DFT results

Rb<sub>2</sub>PdSe<sub>2</sub> (Immm, no. 71) was studied in PET-OMat-S (machine-learned potential), where its average volume per atom equals 30.5 A^3/atom.

Sr<sub>2</sub>Au<sub>3</sub>Pb (R-3m, no. 166) was studied in r2SCAN+rVV10, where its DOS within ~0.2 eV of E<sub>F</sub> equals 0.419 states/eV per atom.

La2Rh3Ge (R-3m) was studied in r²SCAN, where its DOS within ~0.2 eV of E<sub>F</sub> equals 0.476 states/eV per atom.

Rh<sub>10</sub>SnPb (C2/m, no. 12) (-1% axial strain in the [100] direction) was studied in GGA-PBEsol, where its DOS within ~0.4 eV of E<sub>F</sub> equals 1.223 states/eV per atom, its E<sub>strained</sub> − E<sub>unstrained</sub> equals 0.944 meV per atom and its σ<sub>uniaxial</sub> (tensile > 0) equals -2.175 GPa.

Within GGA-PBEsol, Mg<sub>2</sub>GaAsN<sub>4</sub> (Pmn2<sub>1</sub>, no. 31) is found to have a Debye temperature (elastic) of 606.5 K.

Fr<sub>2</sub>AsOCl<sub>3</sub>F<sub>2</sub> (Cm, no. 8) was studied in PET-MAD-S 1.6 (machine-learned potential), where its average volume per atom equals 26.1 A^3/atom.

ordered VW<sub>0.5</sub>Mo<sub>0.5</sub> (Fm-3m, no. 225) (under 1.5 GPa pressure) was studied in HSEsol (remark: without LO-TO splitting), where its highest-frequency Γ mode without LO–TO splitting equals 311 cm^-1.

YRu<sub>2</sub>Ga<sub>2</sub>C (P4/mmm, no. 123) was studied in HSE06, where its average volume per atom equals 15.1 A^3/atom.

ScNbFe<sub>4</sub> (F-43m, no. 216) was studied in HSE06, where its magnetic moment per atom equals 1.34 Bohr magnetons per atom. As measured, Sc0.5Nb0.5Fe2 (alloy, P63/mmc) has a saturation moment per atom of 0.1433 μB (4 K, magnetometry).

Sn<sub>2</sub>Ge<sub>3</sub>C (P3m1, no. 156) was studied in LDA, where its calculated VBM–CBM gap equals 0.00 eV.

Within r²SCAN, Au<sub>2</sub>AsPO<sub>8</sub> (C2, no. 5) (+1.2% axial strain in the [010] direction) (remark: doubtful: two programs disagree under PBEsol) is found to have a unit cell dimension a of 7.838 Å, a b lattice parameter of 5.856 Å, a mean nearest-neighbor separation of 1.682 Å, a distance from arsenic to the closest atom in its first coordination shell of 1.695 Å and a first-shell As bond distance (max.) of 1.701 Å.

CsTaOBrF3 (P1) was studied in rVV10, where its shear modulus (VRH average) equals 8.64 GPa, its Young's modulus (Voigt–Reuss–Hill average) equals 22.37 GPa, its isotropic Poisson ratio (VRH) equals 0.294, its polycrystalline longitudinal elastic wave velocity v<sub>l</sub> equals 2.439 km/s and its shear sound speed (polycrystalline) equals 1.317 km/s.

Within EAM (force field), Pt<sub>2</sub>PdCu<sub>3</sub> (P4/mmm, no. 123) (remark: doubtful: it relaxed to a cell whose proportions differ from the given one's by over 8%) is found to have a lowest ω<sub>opt</sub>(Γ) (< 0 if imaginary) of 61.21 cm^-1.

Within r²SCAN, PbCO<sub>2</sub>Cl (C2/m, no. 12) (+1% (010) biaxial strain) is found to have a first-shell Pb bond distance (max.) of 2.771 Å and an out-of-plane strain ε<sub>⊥</sub> for the (010) orientation of -0.436 %.

Within MACE-MPA-0 (machine-learned potential), CaLaNi (I4mm, no. 107) is found to have a formation enthalpy of -0.13 eV/atom.

LaScAsTe (R3m, no. 160) was studied in r²SCAN, where its phonon contribution to the basal-plane electrical resistivity at 300 K equals 50.53 uOhm cm, its c-axis ρ<sub>e</sub>-ph at 300 K equals 194.9 uOhm cm, its electron-phonon interaction constant lambda equals 0.385 and its 300 K electron mean free path equals 3.747 nm.

SrCa2PbTe2Se2 (P2/m) was studied in r²SCAN, where its average volume per atom equals 31.6 A^3/atom.

Within HSE06, AlB<sub>2</sub>P<sub>2</sub>As (I-4m2, no. 119) (+3% (100) biaxial strain) is found to have a calculated smallest direct gap of 1.372 eV.

Within GGA-PBEsol, La<sub>4</sub>Sc<sub>2</sub>O<sub>9</sub> (P3m1, no. 156) (remark: without LO-TO splitting) is found to have a highest-frequency Γ mode without LO–TO splitting of 656 cm^-1.

Within r²SCAN, Pt2Mo-type VNi2 (Immm) is found to have an average volume per atom of 11.1 A^3/atom. When VNi2 (Immm) is measured, the volume is 11.57 Å³/atom (diffraction).

ScGa<sub>2</sub>AlN<sub>4</sub> (I-4, no. 82) was studied in HSE06 (remark: doubtful: it includes the strain energy of another functional's geometry), where its formation enthalpy equals -1.03 eV/atom.

YLu<sub>2</sub>TaO<sub>7</sub> (Cmcm, no. 63) was studied in GGA-PBEsol, where its average high-frequency dielectric constant equals 4.755 and its static refractive index n(0) averaged over directions equals 2.180.

AgScMnCl<sub>6</sub> (P312, no. 149) was studied in HSE06, where its calculated VBM–CBM gap equals 3.95 eV.

TiNbSnC (P-3m1, no. 164) (same cell size and shape as TiNbGaC) was studied in GGA-PBEsol, where its bulk resistivity at room temperature equals 14.2 uOhm cm.

Pd<sub>2</sub>In<sub>3</sub> (P-3m1, no. 164) (-0.8% (0001) biaxial strain) was studied in PET-OMat-S (machine-learned potential) (remark: without LO-TO splitting), where its highest-frequency Γ mode without LO–TO splitting equals 165 cm^-1.

HgTl<sub>2</sub>PbBr<sub>4</sub> (C2/m, no. 12) was studied in evGW0@r2SCAN, where its calculated VBM–CBM gap equals 3.14 eV.

La<sub>4</sub>NiPt<sub>3</sub>Bi<sub>4</sub> (P-43m, no. 215) was studied in HSE06 (remark: doubtful: it includes the strain energy of another functional's geometry), where its energy relative to the composition-weighted average of LaNiBi and LaPtBi in their F-43m forms equals 12.86 meV per atom.

Al8Cu3Ir (P422) was studied in PET-OMAD-S (machine-learned potential), where its B<sub>0</sub> equals 111 GPa.

MnCd3O4 (Pmmm) was studied in GGA-PBEsol (remark: not the ground state), where its magnetic moment per atom equals 0.61 Bohr magnetons per atom.

MnP-type IrSi (Pnma) was studied in PET-OMAD-S (machine-learned potential) (remark: without LO-TO splitting), where its highest-frequency Γ mode without LO–TO splitting equals 448 cm^-1.

Within r²SCAN, V<sub>5</sub>RuGe<sub>2</sub> (P-4m2, no. 115) is found to have a bulk resistivity at room temperature of 70.0 uOhm cm.

ordered Ge<sub>0.75</sub>Sn<sub>0.25</sub>O<sub>2</sub> (Pmmm, no. 47) was studied in PET-OMAD-S (machine-learned potential), where its shear modulus (VRH average) equals 99.40 GPa, its Young's modulus (Voigt–Reuss–Hill average) equals 257.9 GPa, its isotropic Poisson ratio (VRH) equals 0.297, its polycrystalline longitudinal elastic wave velocity v<sub>l</sub> equals 7.369 km/s, its shear sound speed (polycrystalline) equals 3.959 km/s and its Debye temperature (elastic) equals 608.1 K.